- Nb4Zn3Al6Si3 (Pmm2): PET-OMat-S (machine-learned potential) volume 15.5 Å³/atom
- Al2Cu (No. 164): DFT (PBE) volume 14.7 Å³/atom; vs expt.: Al2Cu (I4/mcm): volume 14.96 Å³/atom (diffraction)
- GeHf3O8 (No. 12): MACE-MPA-0+D3(BJ) (machine-learned potential) volume 11.8 Å³/atom
- HfO8Si2Sn (No. 42): SevenNet-0 (machine-learned potential) volume 23.6 Å³/atom
- 3R-WS2 (R3m): PBE+D3(BJ) volume 17.4 Å³/atom; vs expt.: volume 17.74 Å³/atom (diffraction)
- AsGa3NP (No. 8): MACE-MPA-0 (machine-learned potential) volume 18.3 Å³/atom
- orthorhombic tridymite (SiO2) (C2221): DFT (PBEsol) volume 15.4 Å³/atom; vs expt.: volume 15.08 Å³/atom (diffraction)
- ordered Ti0.75Zr0.25O2 (No. 111): MACE-MPA-0 (machine-learned potential) volume 10.7 Å³/atom